Benchmark for orthorhombic perovskite LaCrO3

Lattice thermal conductivity at 300 K: calculated: r2SCAN+U 6.1 W/(m K) | experiment: 0.04 W/(cm K), or 4 W/(m K) (thermal conductivity, perovskite)
Density: calculated: DFT (PBE) 6.66 g/cm³; r2SCAN+U 6.73 g/cm³; r2SCAN+rVV10 6.83 g/cm³; r2SCAN meta-GGA 6.76 g/cm³; HSE06 hybrid DFT 6.79 g/cm³ | experiment: 6.7 g/cm³
Néel temperature: calculated: r2SCAN meta-GGA 219 K | experiment: 295 K; 300 K; 282 K (Cr sublattice ordering)
Volume: calculated: PBE+U 12.27 Å³/atom; DFT (PBE) 11.91 Å³/atom; r2SCAN+rVV10 11.62 Å³/atom; r2SCAN+U 11.79 Å³/atom; HSE06 hybrid DFT 11.69 Å³/atom; r2SCAN meta-GGA 11.74 Å³/atom | experiment: 11.71 Å³/atom (diffraction)
Curie-Weiss temperature: calculated: r2SCAN meta-GGA -331 K | experiment: -430 K (orthorhombic distorted perovskite, magnetic susceptibility); -576 K (perovskite)
Bulk modulus: calculated: r2SCAN+U 185 GPa; r2SCAN meta-GGA 186 GPa; r2SCAN+rVV10 192 GPa | experiment: 188 GPa (high-pressure neutron powder diffraction at room temperature)